DFT results

- monoclinic GaAl$_{2}$CrO$_{6}$ (space group No. 8): r²SCAN+U E$_{f}$ -2.79 eV per atom
- monoclinic PtSnTe (space group No. 14): r²SCAN+rVV10 density 10.19 g/cm^3, cohesive energy 4.59 eV per atom, density of states at the Fermi level 0.086 per eV per atom
- monoclinic KMnHO (space group No. 9): DFT-HSE06 calculated minimum direct energy gap 3.36 eV
- orthorhombic IrGa$_{2}$ (space group No. 63): DFT-PBE E$_{f}$ -0.43 eV per atom
- orthorhombic Ca$_{2}$RuO$_{3}$Cl (space group No. 26): r²SCAN+rVV10 (remark: the magnetic order is undecided) total magnetic moment per atom 0.14 μB per atom
- orthorhombic K$_{2}$PdSe$_{2}$ (space group No. 71): a Pourbaix diagram (r²SCAN, with tabulated energies of ions and oxides) maximum percentage of non-O, non-H atoms lost to dissolution or gas evolution at pH 1 from −0.7 to 0.7 V 80 %, Pilling–Bedworth ratio for the O-containing solids formed at the material's least stable point from −0.7 to 0.7 V at pH 1 0.0, maximum aqueous decomposition free energy ΔG$_{pbx}$ between −0.7 and 0.7 V at pH 1 0.72 eV per atom
- cubic Hf$_{8}$Rh$_{5}$B$_{6}$ (space group No. 221), (100) facet: DFT-r2SCAN specific surface energy 1.62 J/m^2
- monticellite (calcium magnesium orthosilicate): G₀W₀@r²SCAN calculated direct–fundamental quasiparticle gap difference (G₀W₀, electron–hole interaction neglected) 0.00 eV